First-principles data

SnAs$_2$S (Pmn2$_1$) was studied in r²SCAN+rVV10, where its volume equals 24.0 Å³/atom.

Within hybrid DFT (HSE06), Sr$_2$SnI$_6$ (P$\bar{3}$m1) is found to have a calculated least direct gap of 2.58 eV.

Within rev-vdW-DF2, Ti$_2$Te$_2$S (P$\bar{3}$m1) is found to have an energy of formation of -1.05 eV/atom.

Ce$_2$Mn$_2$Cu$_6$Al$_9$ (R$\bar{3}$m) was studied in DFT (r2SCAN), where its energy of formation equals -0.34 eV/atom.

KFeTi$_3$O$_8$ (Cm) was studied in r²SCAN+U, where its density equals 3.98 g/cm³ and its energy above competing phases equals 22 meV/atom.

Within r²SCAN+rVV10, Tl$_2$PbZrS$_4$ (C2/c) is found to have a bulk modulus of 49 GPa.

CuBS (R3m) was studied in DFT-PBE, where its net moment equals 0.00 μB/atom.

HeK$_2$SiF$_6$ (Fm$\bar{3}$m) was studied in r²SCAN+rVV10, where its volume equals 13.3 Å³/atom.

Within r²SCAN+rVV10, Li$_5$PO (Pnma) is found to have an energy of formation of -1.27 eV/atom.

Within DFT (r2SCAN), PbCoF$_8$ (R$\bar{3}$) is found to have a density of 5.95 g/cm³ and a cohesive energy of 3.31 eV/atom.

ordered Ba$_{0.5}$Sr$_{0.5}$I$_2$ (P2$_1$2$_1$2$_1$) was studied in HSEsol, where its volume equals 43.1 Å³/atom.

NaMnO$_2$ (P2$_1$/m) was studied in r²SCAN+U+rVV10, where its net moment equals 0.00 μB/atom.

rutile GeO$_2$ was studied in derived from r²SCAN and from AFQMC on cohesion (with the RPA's size correction), where its cohesive energy by AFQMC per volume equals 0.545 eV/Å³.

zinc-blende BeO was studied in DD-r²SCANH, where its calculated band gap equals 10.81 eV. Experiment gives BeO (P63mc) a band gap of 10.6 eV.

Tl$_2$SiCl$_6$ (P6$_3$mc) was studied in r²SCAN+rVV10, where its density equals 4.90 g/cm³, its energy above competing phases equals 47 meV/atom and its cohesive energy equals 3.26 eV/atom.

SrCeN$_2$ (R$\bar{3}$m) was studied in derived from the RPA on formation and cohesion (on PBEsol's orbitals), where its formation energy per N atom by the RPA equals -2.62 eV.

NaLiHgS$_2$ (P3m1) was studied in DFT (r2SCAN), where its electronic permittivity by r2SCAN equals 5.59.

Within DFT (r2SCAN), Cs$_2$ZrF$_6$ (P$\bar{3}$m1) is found to have a volume of 19.6 Å³/atom. When it is measured, the volume is 19.81 Å³/atom (diffraction).

monoclinic Ba$_2$BiTaO$_6$ was studied in hybrid DFT (HSE06), where its energy of formation equals -2.58 eV/atom.

Within hybrid DFT (HSE06), Lu$_3$CuO$_5$ (R3m) is found to have a calculated least direct gap of 4.26 eV.

Within DFT-PBE, NiO (P4$_2$/mmc) is found to have a bulk modulus of 187 GPa. In the lab, NiO (halite, Fm-3m) shows a bulk modulus of 199 GPa (static compression).

Within DFT (r2SCAN), ThMn2CuGe (I4mm) is found to have a largest atomic moment of 3.80 μB, a magnetisation of 0.00 T, a size of the spin polarisation at Fermi level of 0.0 % and a lead of parallel spins over the best other order of -171.7 meV per magnetic atom.

Within r²SCAN+rVV10, RbSc$_2$O$_3$F (P2$_1$/m) is found to have a volume of 16.4 Å³/atom.

Li$_6$Ni$_5$O$_5$F$_6$ (I4/mmm) was studied in r²SCAN+U, where its calculated band gap equals 3.48 eV.

Fr$_2$HgGeTe$_4$ (I$\bar{4}$2m) was studied in r²SCAN+rVV10, where its volume equals 39.4 Å³/atom.

Within r²SCAN+rVV10, Cs$_3$Mg$_2$ZnBi$_3$ (Pmmn) is found to have a bulk modulus of 20 GPa.

La$_2$CuSbS$_5$ (Ima2) was studied in DFT (r2SCAN), where its net moment equals 0.00 μB/atom.

CsTlBaTe$_3$ (Cmcm) was studied in DFT (r2SCAN), where its energy of formation equals -1.15 eV/atom.

Within DFT (r2SCAN), SmVO$_4$ (I4$_1$/a) is found to have a volume of 12.4 Å³/atom. As measured, SmVO4 (I41/amd) has a volume of 13.89 Å³/atom (diffraction).

Fe$_2$CrVO$_6$ (R3) was studied in r²SCAN+U, where its energy of formation equals -2.08 eV/atom.

Within DFT (r2SCAN), W (Im$\bar{3}$m) (ISPIN = 1) is found to have a calculated band gap of 0.00 eV. In the lab, W (Im-3m) shows a band gap of 0 eV (a metal, no gap).

Within DFT (r2SCAN), CoBe2 (P6422) is found to have an energy of formation of -0.13 eV/atom.